Compound	Symmetry	System	Method	Remark	Result	observed
SrTiV$_2$O$_8$	P$\bar{3}$m1, No. 164	-	r2SCAN	-	volume per atom 14.6 A^3/atom	-
V$_5$Pd	Cmmm, No. 65	-2.25% [001] uniaxial strain	r2SCAN	without LO-TO splitting	highest-frequency Γ mode without LO–TO splitting 295 cm⁻¹	-
Mg3Cd3Zn2O8	P4mm	-	MACE-MPA-0 (machine-learned potential)	-	elastic stiffness c44 58.52 GPa; Hill-averaged Poisson ratio 0.323; polycrystalline longitudinal sound velocity 5.874 km s⁻¹; shear sound speed (polycrystalline) 3.003 km s⁻¹; elastic Debye temperature θ$_D$ 444.2 K	-
A15 Nb$_3$Ir	-	-	PBEsol	without LO-TO splitting	highest-frequency Γ mode without LO–TO splitting 295 cm⁻¹	-
Cs$_2$ThPbSeS$_3$	Pm, No. 6	-	r2SCAN	-	crystallographic density D$_x$ 5.494 g cm⁻³; ⟨d$_{NN}$⟩ 3.014 angstrom; a-axis lattice constant 7.537 angstrom; lattice parameter b 4.350 angstrom; lattice parameter c 8.492 angstrom; conventional unit-cell parameter β 107.1 °	-
SnSTe	R-3m	-	vdW-DF-cx	-	near-Fermi-level density of states (DOS, window half-width ≈ 0.2 eV) 0.314 states/eV per atom	-
Pt$_2$CdZn	P4/mmm, No. 123	-	PBEsol+SOC	-	volume per atom 15.3 A^3/atom	volume 15.22 Å³/atom (diffraction)
VIr3Al2	P4/mmm	-	PET-MAD-S 1.6 (machine-learned potential)	-	ω$_{max}$(Γ) of the simulation cell 405.5 cm⁻¹	-
Cr$_3$Si	Fm$\bar{3}$m, No. 225	same cell size and shape as Co$_3$Si	PBEsol	-	total magnetic moment per atom 0.00 μ_B/atom	-
W$_3$Mo	Cmcm, No. 63	-	OFR2	-	near-Fermi-level density of states (DOS, window half-width ≈ 0.2 eV) 0.452 states/eV per atom	-
Al$_3$GaN$_4$	P$\bar{4}$m2, No. 115	-	rev-vdW-DF2	doubtful: it includes the strain energy of another functional's geometry	enthalpy of formation -1.31 eV atom⁻¹	-
LiTiCu$_4$	F$\bar{4}$3m, No. 216	-	r2SCAN	-	minimum optical phonon frequency ω$_{min}$ at the Γ point (imaginary modes negative) 91.63 cm⁻¹	-
ZrTiAu	Imma, No. 74	-	HSE06	-	calculated electronic band gap 0.00 eV	-
ZnZrTa	Cmme, No. 67	same cell size and shape as MgZrTa	HSE06	-	near-Fermi-level density of states (DOS, window half-width ≈ 0.2 eV) 0.878 states/eV per atom	-
FeIr$_2$Rh$_2$	Cm, No. 8	-	BLYP	not the ground state	total magnetic moment per atom 0.68 μ_B/atom	-
TlCl2Br	Cm	-	LDA	-	CBM effective mass 0.45 mₑ	-